compound  space group  case  theory  remark  result  experiment
trigonal Rb$_{2}$KCl$_{3}$  P$\bar{3}$m1, No. 164  -  HSE06  -  calculated E$_{g}$ 6.25 eV  -
orthorhombic MoRuRhPt  Pmmm, No. 47  -  HSE06  -  volume per atom 14.1 Å3/atom  -
SrZn2PbTeSe3  Pm  -  DD-r2SCANH  -  calculated direct band gap 2.535 eV  -
LiNbO3-type ZnSnO$_{3}$  R3c, No. 161  +3% biaxial strain in the (11-20) plane, other dimensions held  HSE06  -  calculated direct band gap 2.597 eV  unstrained ZnSnO3 (R3c): band gap = 3.4 eV
orthorhombic SnCdSe$_{2}$  Pmmn, No. 59  -  LDA  -  E$_{form}$ -0.33 eV atom⁻¹  -
tetragonal YIr$_{2}$Ga$_{2}$  I4/mmm, No. 139  -  MACE-MPA-0 (machine-learned potential)  -  volume per atom 18.1 Å3/atom  -
CsCuC2  P4/mmm  -  SCAN  doubtful  directionally averaged hole effective mass (harmonic mean) 0.940 m0  -
AuBe5-type ZrNi$_{5}$  F$\bar{4}$3m, No. 216  -  HSE06  without LO-TO splitting  highest Γ-point phonon frequency 403 cm⁻¹  -
tetragonal Sc$_{8}$Zr$_{2}$ZnHg  I4/mmm, No. 139  +2% uniaxial strain along [110], other dimensions held  r2SCAN  -  mean NN distance 3.091 Å; minimum first-shell distance around Zn 2.971 Å; d$_{max}$ from Zn to its first coordination shell 3.311 Å  -
orthorhombic Lu$_{3}$ScSe$_{3}$O$_{4}$  Amm2, No. 38  -  SevenNet-l3i5 (machine-learned potential)  -  E$_{form}$ -2.81 eV atom⁻¹  -
rhombohedral ZrInSeS  R3m, No. 160  -  r2SCAN  -  E$_{form}$ -1.22 eV atom⁻¹  -
trigonal SrLaCu$_{2}$P$_{2}$  P$\bar{3}$m1, No. 164  -  LDA  -  mean density of states in a window of roughly ±0.2 eV centred on E$_{F}$ 0.359 states/eV per atom  -
monoclinic ordered Sr$_{0.5}$Ca$_{0.5}$YAu$_{2}$Zn$_{2}$  No. 12  +2.4% (001) biaxial strain  vdW-DF-cx  -  calculated E$_{g}$ 0.00 eV  -
trigonal BaLaPd$_{2}$P$_{2}$  P$\bar{3}$m1, No. 164  at 3 GPa  HSEsol+SOC  -  volume per atom 21.3 Å3/atom  -
monoclinic SrPb$_{2}$O$_{2}$I$_{2}$  C2/m, No. 12  +1% biaxial strain in the (001) plane  HSE06  -  calculated direct band gap 3.445 eV  -
AgIn2Ga3S4Se4  P2  -  r2SCAN+D3(BJ)-ATM  -  volume per atom 24.5 Å3/atom  -
orthorhombic Li$_{4}$CuNBrCl  Imm2, No. 44  -  HSE06  -  calculated direct band gap 2.422 eV  -
tetragonal TaNbCo$_{2}$Si$_{2}$  P$\bar{4}$m2, No. 115  +1.5% biaxial strain in the (001) plane, other dimensions held  HSE06  doubtful: the step to a band edge, which was taken from another method's bands, may not hold here  calculated direct band gap 2.024 eV  -
Cd2HgZnS4  R3m  +3% uniaxial strain along [1-100]  PET-OMat-S (machine-learned potential)  -  total energy per atom referenced to zero strain 3.551 meV/atom; σ$_{uniaxial}$ (tensile > 0) 1.548 GPa  -
Ga2TeSe  P-6m2  +2.4% uniaxial strain along [11-20]  rVV10  -  calculated E$_{g}$ 0.00 eV  GaTe0.5Se0.5 (alloy, monoclinic, C2/m): band gap = 1.8 eV (nanostructure, photoluminescence)
tetragonal Ga$_{4}$P$_{2}$AsSb  P$\bar{4}$2m, No. 111  -  LDA  -  calculated E$_{g}$ 0.24 eV  -
Hf2TiSiC4  P3m1  -  HSE06  -  electron band mass 0.52 m0  -
LiZn2AlSe4  I-4  -  PET-MAD-S 1.6 (machine-learned potential)  -  elastic tensor component C$_{44}$ 33.46 GPa; ν$_{H}$ 0.282; v$_{L}$ (polycrystal) 4.389 km/s; transverse sound velocity v$_{t}$ of the polycrystalline aggregate 2.420 km/s; elastic Debye temperature θ$_{D}$ 283.4 K  -
rhombohedral Mg$_{2}$RhAl$_{3}$  R$\bar{3}$m, No. 166  -  SevenNet-l3i5 (machine-learned potential)  -  B$_{0}$ 92 GPa  -
tetragonal Li$_{2}$CdSnS$_{4}$  I$\bar{4}$2m, No. 121  +3% biaxial strain in the (001) plane  r2SCAN  -  cell parameter a 5.833 Å; lattice constant c 10.83 Å; mass per unit volume 3.365 g/cm^3; mean NN distance 2.443 Å; minimum first-shell distance around Li 2.436 Å; d$_{max}$ from Li to its first coordination shell 2.436 Å  -
In2Al2PSbAs2  Pm  -  r2SCAN  -  E$_{form}$ -0.42 eV atom⁻¹  -
tetragonal Cs$_{5}$AgO$_{2}$Te  P4/mmm, No. 123  -  PBEsol+U  -  volume per atom 37.8 Å3/atom  -
rhombohedral CdHg$_{4}$SeTe$_{4}$  R3m, No. 160  -  r2SCAN+D3(BJ)  -  volume per atom 33.6 Å3/atom  -
La3SnC  Imm2  on the lattice of La3SnO  HSE06  -  mean density of states in a window of roughly ±0.2 eV centred on E$_{F}$ 0.595 states/eV per atom  -
hexagonal BaPtGa  P$\bar{6}$m2, No. 187  -  BLYP  -  elastic tensor component C$_{13}$ 32.62 GPa; elastic tensor component C$_{33}$ 60.83 GPa; elastic tensor component C$_{44}$ 13.52 GPa; ν$_{H}$ 0.387; v$_{L}$ (polycrystal) 2.904 km/s; transverse sound velocity v$_{t}$ of the polycrystalline aggregate 1.245 km/s  -
tetragonal SrIrPdGa$_{2}$  I$\bar{4}$m2, No. 119  -  r2SCAN  -  ρλ figure of merit for c-axis transport 12.66 10⁻¹⁶ Ω m²  -
monoclinic SrP$_{3}$  C2/m, No. 12  -  PET-OMat-S (machine-learned potential)  without LO-TO splitting  highest Γ-point phonon frequency 432 cm⁻¹  -